formula, symmetry, case, functional, remark, result, expt.
InSeI, C2/m, -, PET-OMat-S+D3(BJ) (machine-learned potential), -, maximum zone-centre phonon frequency ω_max of the modelled cell 213.7 cm^-1, -
IBrCl2, Cm, -, HSE06+D3(BJ), doubtful: this method may have relaxed the cell to another structure than the given one, calculated band gap E_g 3.0 eV, -
Cd-La-Cu-Ga compound CdLaCuGa2, I-4m2, -, GGA-PBEsol, -, ΔE_f -0.4 eV per atom, -
Sc-In compound Sc5In, P-62m, -, GGA-PBEsol, without LO-TO splitting, highest phonon wavenumber at q = 0 (without LO–TO splitting) 225 cm^-1, -
Mo-Ni compound MoNi, Pmma, -, r²SCAN, -, DOS near E_F (about ±0.2 eV) 0.846 states/eV per atom, -
rock-salt ZrC, Fm-3m, +2% uniaxial strain along [111], GGA-PBEsol, -, DOS near E_F (about ±0.2 eV) 0.154 states/eV per atom; average band velocity magnitude at E_F 5.312 10⁵ m/s; strain energy 6.059 meV per atom; uniaxial stress (tension positive) 7.712 GPa, -
ordered Cd0.25Zn0.75O, R-3m, -, r²SCAN, without LO-TO splitting, highest phonon wavenumber at q = 0 (without LO–TO splitting) 526 cm^-1, -
C54-TiSi2, -, -0.8% (100) biaxial strain, mBEEF, -, DOS near E_F (about ±0.2 eV) 0.341 states/eV per atom, -
WMoRh2, Pmmm, -, rev-vdW-DF2, -, volume 15 Å3/atom, -
VO (vanadium oxide), P4/nmm, -, GGA-PBEsol, -, DOS near E_F (about ±0.2 eV) 0.723 states/eV per atom; average band velocity magnitude at E_F 3.573 10⁵ m/s, -
ZnTaVO6 (zinc tantalum vanadium oxide), P1, -, GGA-PBEsol, -, length of lattice vector a 3.738 angstrom; b-axis lattice constant 5.318 angstrom; lattice parameter c 6.833 angstrom; D_calc 5.100 g/cm^3; ⟨d_NN⟩ 1.793 angstrom; d_min(Zn–first shell) 1.896 angstrom, -
Ta-V-W-Fe compound Ta2V2WFe, P4mm, -, r²SCAN, doubtful, ΔE_f 0.0 eV per atom, -
TaPdGe2 (tantalum palladium germanide), P4/nmm, at the lattice parameters of TaCuGe2, r²SCAN, -, calculated band gap E_g 0.0 eV, -
Mg3CdO4, Pmmm, -, DD-r²SCANH, -, calculated band gap E_g 4.7 eV, -
La-Ir-Zn compound LaIrZn, P-6m2, "ε_[1-100] = +0.8%, uniaxial", HSE, -, volume 22 Å3/atom, -
RuIrO4 (ruthenium iridium oxide), Cmmm, -, PBEsol+SOC, -, DOS near E_F (about ±0.4 eV) 0.505 states/eV per atom, -
MgZnO2, R-3m, -0.8% uniaxial strain along [0001], HSE, -, calculated band gap E_g 4.1 eV, "Mg0.5Zn0.5O (alloy): band gap = 4.5 eV (film, metastable solid solution)"
fergusonite YTaO4, C2/c, "ε_[100] = +1%, uniaxial", GGA-PBEsol, -, wavenumber of the lowest-lying optical phonon at the Brillouin zone centre (negative if imaginary) 111.1 cm^-1, -
Ti2Zr2N3 (titanium zirconium nitride), C2/m, at the lattice parameters of Ti2V2N3, GGA-PBEsol, -, electron-phonon resistivity at 300 K 18 uOhm cm, -
In2Ga2AlSb5, R3m, -, PET-OMat-S (machine-learned potential), without LO-TO splitting, highest phonon wavenumber at q = 0 (without LO–TO splitting) 302 cm^-1, -
Cu2SnTe3 (copper tin telluride), Imm2, -1.6% (001) biaxial strain, r²SCAN-L, -, DOS near E_F (about ±0.2 eV) 0.109 states/eV per atom, -
HfS3 (hafnium sulfide), P2_1/m, "ε_[100] = +3%, uniaxial", HSE06+D3, -, length of lattice vector a 5.231 angstrom; b-axis lattice constant 3.565 angstrom; lattice parameter c 9.083 angstrom; D_calc 5.425 g/cm^3; ⟨d_NN⟩ 2.309 angstrom; d_min(S–first shell) 2.057 angstrom, "HfS3 (monoclinic ZrSe3-type, P21/m): a = 5.114, b = 3.608, c = 8.974 Å (powder XRD, on the paper's own axes); unstrained HfS3 (P21/m): density = 5.7 g/cm³"
Ta2Ru6Al3Zn, I4mm, -, r²SCAN, -, volume 14 Å3/atom, -
Cd2MgS2Te, P3m1, -, HSE, -, volume 28 Å3/atom, -
Pb2MgSnTe4 (lead magnesium tin telluride), R3m, +1% (11-20) biaxial strain, GGA-PBEsol, -, strain energy 1.550 meV per atom; mean in-plane stress σ_∥ (positive = tensile) 0.788 GPa, -
zinc-blende InP, F-43m, +2.4% shear strain between [110] and [001], r²SCAN, without LO-TO splitting, highest phonon wavenumber at q = 0 (without LO–TO splitting) 298 cm^-1, "unstrained InP (zincblende, F-43m): highest zone-centre phonon = 308.2 cm⁻¹ (4.2 K, quoted from earlier work)"
Zr4Fe2Pt2Bi3Sb, C2, -, r²SCAN+rVV10, -, volume 21 Å3/atom, -
chalcopyrite ZnSnN2, I-42d, -, PET-OMat-S+D3(BJ) (machine-learned potential), -, Tr(κ_L)/3 at room temperature 45.55 W m⁻¹ K⁻¹; phonon thermal conductivity perpendicular to the c-axis at room temperature 44.29 W m⁻¹ K⁻¹; lattice thermal conductivity in the c direction at room temperature 48.07 W m⁻¹ K⁻¹; Tr(κ_L)/3 at room temperature with zero isotopic mass variance 52.51 W m⁻¹ K⁻¹, -
PbCd4SeTe4, I4/mmm, -, HISS, -, DOS near E_F (about ±0.2 eV) 0.226 states/eV per atom, -
SrS2, I4/mcm, at 4.5 GPa, HSE, -, calculated minimum direct band gap 2.911 eV, -
Cd6ZrO8 (cadmium zirconium oxide), Fm-3m, -, r²SCAN+D3(BJ), -, hole conductivity effective mass (directional harmonic mean) 0.848 m0, -
ordered BaSe0.25S0.5Te0.25, Pmmm, "ε_[001] = +1%, uniaxial", r²SCAN, -, calculated band gap E_g 2.2 eV, -